First-principles data

DFT (r2SCAN) predicts that Cu2ZnPbO4 (C2/m) has a volume of 13.3 Å³ per atom.
PBEsol+D3(BJ) gives ZnSiPSb (Cc) (+1.5% biaxial strain in the (001) plane) a volume of 22.2 Å³ per atom.
BEEF-vdW gives LaSc2F3At6 (Cm) a volume of 31.9 Å³ per atom.
r2SCAN+rVV10 gives Sn<sub>2</sub>OH<sub>2</sub> (C2/m) a volume of 16.3 Å³ per atom.
r2SCAN+D3(BJ) gives Al<sub>3</sub>BN<sub>2</sub>P<sub>2</sub> (P3m1) a volume of 13.0 Å³ per atom.
DFT-PBEsol predicts that MgZn<sub>3</sub>S<sub>2</sub>Se<sub>2</sub> (Amm2) has a volume of 21.6 Å³ per atom.
PET-MAD-S 1.6 (machine-learned potential) predicts that Sb<sub>3</sub>AlP<sub>3</sub>As (Amm2) (remark: doubtful: it relaxed to a cell whose proportions differ from the given one's by over 8%) has a volume of 22.3 Å³ per atom.
SOGGA predicts that PbGe<sub>8</sub>Si<sub>3</sub> (P3m1) has a volume of 22.9 Å³ per atom.
DFT (r2SCAN) predicts that Zn6S5Te (Cm) (-1% uniaxial strain along [010]) has a volume of 20.9 Å³ per atom.
PET-OMAD-S+D3(BJ) (machine-learned potential) predicts that rutile GeO<sub>2</sub> (P4<sub>2</sub>/mnm) has a volume of 9.3 Å³ per atom. Measurements on it find a volume of 9.20 Å³/atom (diffraction).
rVV10 predicts that Ti2SSe3 (P-1) has a volume of 22.5 Å³ per atom.
SevenNet-0 (machine-learned potential) predicts that Ag<sub>2</sub>CdVTe<sub>4</sub> (I-42m) (uniaxial strain ε = -0.5% along [001]) has a volume of 32.7 Å³ per atom.
r2SCAN+SOC gives Y<sub>2</sub>ZnIn (Amm2) a volume of 25.7 Å³ per atom.
DFT-PBEsol predicts that Hf<sub>2</sub>Pt<sub>3</sub> (I4/mmm) has a volume of 17.3 Å³ per atom.
DFT (r2SCAN) gives TiRh2Zn (Fm-3m) a volume of 13.8 Å³ per atom.
DFT (r2SCAN) predicts that Hf<sub>2</sub>ZrS<sub>6</sub> (Cm) (uniaxial strain ε = -1% along [100]) has a volume of 22.8 Å³ per atom.
PBEsol+D3 gives BaSrBiF (P4/nmm) a volume of 30.6 Å³ per atom.
hybrid DFT (HSE06) predicts that BaGa<sub>4</sub>Ge<sub>3</sub> (P4/mmm) has a volume of 22.0 Å³ per atom.
DFT (LDA) predicts that CsRb<sub>3</sub>Tl<sub>2</sub>In<sub>2</sub>Te<sub>4</sub> (Pm) has a volume of 38.8 Å³ per atom.
hybrid DFT (HSE06) predicts that BaIn2 (Imma) has a volume of 32.6 Å³ per atom.
MACE-MPA-0 (machine-learned potential) predicts that V<sub>6</sub>Sn<sub>2</sub>O (P-3m1) (remark: doubtful: it relaxed to a cell whose proportions differ from the given one's by over 8%) has a volume of 15.5 Å³ per atom.
DFT (r2SCAN) gives Pb4SbSe2Br (I4/mmm) a volume of 31.6 Å³ per atom.
DFT (r2SCAN) predicts that chalcopyrite-type ZnSiP<sub>2</sub> (biaxially strained by +1% in the (001) plane) has a volume of 19.1 Å³ per atom.
DFT-PBEsol predicts that GeC (P-6m2) (biaxially strained by -1% in the (0001) plane) has a volume of 11.9 Å³ per atom.